PET-OMat-S (machine-learned potential) predicts that rhombohedral In5Al3As4Sb4 (R3m) (remark: without LO-TO splitting) has a highest phonon wavenumber at q = 0 (without LO–TO splitting) of 346 cm⁻¹.

r2SCAN+rVV10 predicts that trigonal Sc2GeSb2Te7 (P-3m1) ((0001)-plane biaxial strain: +2%) (remark: without LO-TO splitting) has a highest phonon wavenumber at q = 0 (without LO–TO splitting) of 229 cm⁻¹.

PET-OMat-S (machine-learned potential) gives B19 WIr (Pmma) (+1.6% biaxial strain in the (001) plane) (remark: without LO-TO splitting) a highest phonon wavenumber at q = 0 (without LO–TO splitting) of 180 cm⁻¹.

r2SCAN+rVV10 predicts that SnReS4 (Cm) (remark: without LO-TO splitting) has a highest phonon wavenumber at q = 0 (without LO–TO splitting) of 406 cm⁻¹.

HSE06+D3 gives monoclinic BiSeBr (P21/m) (constrained to the BiTeBr lattice) (remark: without LO-TO splitting) a highest phonon wavenumber at q = 0 (without LO–TO splitting) of 181 cm⁻¹. When BiSeBr (Pnma) is measured, the highest zone-centre phonon is 180 cm⁻¹ (film, Raman).

GGA-PBEsol predicts that tetragonal HfAs (P4/nmm) (remark: without LO-TO splitting) has a highest phonon wavenumber at q = 0 (without LO–TO splitting) of 218 cm⁻¹.

PET-OMat-S (machine-learned potential) predicts that cubic CoCu4In (F-43m) (remark: not the ground state; without LO-TO splitting) has a highest phonon wavenumber at q = 0 (without LO–TO splitting) of 351 cm⁻¹.

r²SCAN predicts that KLi2SbS4 (I-42m) (remark: without LO-TO splitting) has a highest phonon wavenumber at q = 0 (without LO–TO splitting) of 383 cm⁻¹.

GGA-PBEsol predicts that monoclinic SrTiO3 (P21/m) (uniaxially strained by +3% along [001], zero transverse strain) (remark: without LO-TO splitting) has a highest phonon wavenumber at q = 0 (without LO–TO splitting) of 827 cm⁻¹. In experiments on unstrained SrTiO3 (cubic perovskite, Pm-3m), the highest zone-centre phonon is 544 cm⁻¹ (single crystal, 300 K, infrared ellipsometry).

r²SCAN gives tetragonal FeCu2Zn4 (I4/mmm) (remark: without LO-TO splitting) a highest phonon wavenumber at q = 0 (without LO–TO splitting) of 275 cm⁻¹.

AM05 predicts that rock-salt ZrN (Fm-3m) ((111)-plane biaxial strain: -1.6%) (remark: without LO-TO splitting) has a highest phonon wavenumber at q = 0 (without LO–TO splitting) of 518 cm⁻¹.

GGA-PBEsol gives orthorhombic SrCdO2 (Pnma) (remark: without LO-TO splitting) a highest phonon wavenumber at q = 0 (without LO–TO splitting) of 527 cm⁻¹.

r²SCAN predicts that CuPN2 (I-42d) (+2.4% uniaxial strain along [001]) (remark: without LO-TO splitting) has a highest phonon wavenumber at q = 0 (without LO–TO splitting) of 1010 cm⁻¹.

PET-OMat-S (machine-learned potential) predicts that ScNbMoGa (P4mm) (remark: without LO-TO splitting) has a highest phonon wavenumber at q = 0 (without LO–TO splitting) of 252 cm⁻¹.

r²SCAN gives PdO2F (C2221) (remark: without LO-TO splitting) a highest phonon wavenumber at q = 0 (without LO–TO splitting) of 1074 cm⁻¹.

GGA-PBEsol predicts that rhombohedral Ag2PbCdCl6 (R3) (remark: without LO-TO splitting) has a highest phonon wavenumber at q = 0 (without LO–TO splitting) of 243 cm⁻¹.